First-principles data

crystal; space group; case; theory; remark; result; experimental value
Fe3O4; Fd-3m; nickel on the iron site (Ni_Fe) (4-fold site), 1 out of 12; DFT-PBEsol; "not the ground state; doubtful: the average over energy may be far from the value at the Fermi level itself, and can even change the other way"; density of states within about 0.4 eV of the Fermi energy 0.869 states/eV per atom; -
InAlPSb; P3m1; -; PET-MAD-S 1.6 (machine-learned potential); without LO-TO splitting; highest phonon wavenumber at q = 0 (without LO–TO splitting) 338 1/cm; -
S; P3221; -; DFT (LDA); -; cell volume per atom 20.8 Å^3/atom; S (Fddd): volume = 25.76 Å³/atom (298 K, diffraction)
YBiI6; R3; sheet, 2 layers; HSE06@PBE; -; computed min. direct gap 3.862 eV; -
GeSiO4; Pmn21; (100) surface, 7.0 Å film; DFT-PBEsol; -; IP 6.95 eV; -
RuCoNi; P21/m; -; DFT-PBEsol; -; "lattice constant a 4.346 Å; cell length b 2.556 Å; c 6.172 Å; ρ 10.60 g/cm³; average nearest-neighbor distance 2.482 Å; conventional-cell β 90.24 degrees"; -
ordered Sn0.5Ge0.5; P63mc; (11-20) surface, 8.6 Å thick hydrogen-passivated film; DFT-r2SCAN; -; E_vac − E_CBM 3.38 eV; -
Ga4TeSe3; P2/m; sheet, 1 layer; HSEsol; -; computed min. direct gap 2.389 eV; -